{"compound": "NbS2Cl2", "space_group": "C2/m", "system": "neutral sulfur vacancy defect (Vac_{S}) (site 2 of 2), 30 atoms per supercell", "method": "PBE+D3(BJ)", "max. displacement of host atoms [Å]": 0.865}
{"compound": "HfSnSSe3", "space_group": "P3m1", "system": "bromine atom occupying a sulfur lattice site (Br_{S}), 1-in-4 replacement", "method": "PBE+D3(BJ)", "substitutional energy [eV]": -0.1}
{"compound": "Cu2ClBr", "space_group": "Pmc21", "system": "(010) surface plane, 13.2 Å thick layer", "method": "GGA-PBE", "electron affinity (EA) [eV]": 3.7}
{"compound": "Zr3NbC4", "space_group": "R-3m", "system": "hafnium atom occupying a zirconium lattice site (Hf_{Zr}) (site 1 of 2), 1-in-12 replacement", "method": "GGA-PBEsol", "a-axis length [Å]": 3.253, "cell parameter along the c axis [Å]": 31.92, "average distance from the dopant site to its 6 nearest neighbors [Å]": 2.308, "change in average atomic volume [%]": -0.176}
{"compound": "Ti2Mo5", "space_group": "C2/m", "system": "(001) surface plane, 13.9 Å thick layer", "method": "r²SCAN", "theoretical E_gap [eV]": 0.0}
{"compound": "2H-WSSe", "system": "2D form, 1 ML", "method": "vdW-DF-cx", "cleavage energy [J/m^2]": 0.4}
{"compound": "lanthanum dodecaboride (LaB12)", "space_group": "Fm-3m", "system": "(001) surface plane, 3.8 Å thick layer", "method": "GGA-PBE", "surface energy per unit area [J/m^2]": 3.1}
{"compound": "Ru3RhCo2Al6", "space_group": "P2/m", "system": "(100) surface, 12.4 Å film", "method": "GGA-PBEsol", "density of states N(E) averaged over approximately EF ± 0.2 eV [states/eV per atom]": 0.720}
{"compound": "metallic silver (Ag)", "method": "LDA", "mean Fermi velocity ⟨vF⟩ [10⁵ m/s]": 13.86}
{"compound": "HfSn3S8", "space_group": "C2/m", "system": "sheet, 2 layers", "method": "rev-vdW-DF2", "theoretical E_gap [eV]": 0.8}
{"compound": "Hf3ZrO8", "space_group": "Amm2", "system": "neutral hafnium vacancy defect (Vac_{Hf}) (site 2 of 2), 24 atoms per supercell", "method": "r²SCAN", "total magnetization of the cell [Bohr magnetons]": 4, "maximum local spin moment [Bohr magnetons]": 0.729}
{"compound": "Ti2IrPdSi4", "space_group": "Pm", "system": "neutral Ti-on-Ir antisite, 32-atom cell", "method": "GGA-PBEsol", "density of states N(E) averaged over approximately EF ± 0.4 eV [states/eV per atom]": 0.497}
{"compound": "SnGeBi4Se4Te4", "system": "neutral antisite tin on the bismuth sublattice (Sn_{Bi}) (site 2 of 4) in a sheet, 28-atom supercell, elemental reference states", "method": "r²SCAN", "remark": "doubtful: it includes the strain energy of another functional's geometry", "E_f [eV]": -0.1}
{"compound": "TiVO4", "space_group": "Cmmm", "method": "GGA-PBEsol", "remark": "doubtful: it includes the strain energy of another functional's geometry", "enthalpy of formation [eV per atom]": -2.9}
{"compound": "LaFe2P2", "space_group": "I4/mmm", "system": "(101) surface plane, 3.6 Å thick layer", "method": "GGA-PBE", "remark": "doubtful", "E_vac − EF [eV]": 4.4}
{"compound": "diamond cubic elemental tin", "system": "(111) surface plane, 11.3 Å thick hydrogen-passivated film", "method": "GGA-PBEsol", "VBM depth below vacuum [eV]": 4.6}
{"compound": "TlBPAs", "space_group": "R3m", "system": "germanium atom occupying an arsenic lattice site (Ge_{As}), with 25% germanium", "method": "GGA-PBEsol", "density of states N(E) averaged over approximately EF ± 0.4 eV [states/eV per atom]": 0.182}
{"compound": "rhodochrosite (manganous carbonate)", "space_group": "R-3c", "method": "LDA", "maximum local spin moment [Bohr magnetons]": 4.743, "expt.": "ordered moment 5 μB (calcite, for Mn)"}
{"compound": "Ta6In5", "space_group": "P63/mmc", "system": "neutral indium vacancy defect (Vac_{In}) (next to 8 Ta), 44 atoms per supercell", "method": "r²SCAN", "remark": "doubtful: the average over energy may be far from the value at the Fermi level itself, and can even change the other way", "density of states N(E) averaged over approximately EF ± 0.4 eV [states/eV per atom]": 0.488}
{"compound": "tetragonal caesium lead triiodide", "method": "TPSS", "remark": "doubtful: it includes the strain energy of another functional's geometry", "enthalpy of formation [eV per atom]": -1.1, "expt.": "CsPbI3 (Pnma): formation enthalpy -538.9 kJ/mol (solution calorimetry in DMSO)"}
{"compound": "GaAlN2", "space_group": "Pmc21", "system": "(010) surface plane, 16.5 Å thick layer", "method": "GGA-PBEsol", "remark": "doubtful: it includes the strain energy of another functional's geometry", "surface energy per unit area [J/m^2]": 1.9}
{"compound": "InAl2N3", "space_group": "P3m1", "system": "(11-20) surface plane, 8.1 Å thick layer", "method": "GGA-PBE", "mean NN distance [Å]": 1.900, "separation of the film's two opposite outermost atomic planes [Å]": 7.140, "minimum interatomic distance [Å]": 1.788}
{"compound": "InGaSeTe", "space_group": "R3m", "system": "2D form, 4-layer slab", "method": "LDA", "remark": "doubtful", "electron affinity (EA) [eV]": 5.2}
{"compound": "SiGe", "space_group": "R3m", "method": "GGA-PBEsol", "a-axis length [Å]": 3.919, "cell parameter along the c axis [Å]": 47.96}
{"compound": "Ta3Cu", "space_group": "Pm-3m", "system": "(111) surface, 7.0 Å film", "method": "PET-OMAD-S (machine-learned potential)", "surface energy per unit area [J/m^2]": 2.4}
{"compound": "MgSnSSe", "space_group": "R3m", "system": "(11-20) surface plane, 5.9 Å thick layer", "method": "GGA-PBE", "remark": "doubtful: it includes the strain energy of another functional's geometry", "surface energy per unit area [J/m^2]": 0.3}
{"compound": "Ni3Zn3Ge2", "space_group": "Pmm2", "system": "silicon atom occupying a germanium lattice site (Si_{Ge}) (site 1 of 2), with 25% silicon", "method": "LDA", "density of states N(E) averaged over approximately EF ± 0.4 eV [states/eV per atom]": 0.409}
{"compound": "SiC", "space_group": "R-3m", "system": "(11-20) surface, 13.9 Å film", "method": "GGA-PBEsol", "surface energy per unit area [J/m^2]": 2.6, "expt.": "SiC (hexagonal, P63mc): mean surface energy 3 J/m²"}
{"compound": "GeSnSi2O8", "space_group": "Pmmm", "method": "SevenNet-0 (machine-learned potential)", "enthalpy of formation [eV per atom]": -2.0}
{"compound": "TiMoCo2Si2", "space_group": "Pmc21", "method": "GGA-PBEsol", "remark": "without LO-TO splitting", "highest optical phonon frequency at Γ [cm-1]": 476}
{"compound": "Al3AsP2O12", "space_group": "C2", "method": "MACE-MPA-0 (machine-learned potential)", "average volume per atom [Å³/atom]": 14}
{"compound": "FeB-type zirconium monosilicide", "system": "(001) surface plane, 7.9 Å thick layer", "method": "GGA-PBEsol", "surface energy per unit area [J/m^2]": 2.5}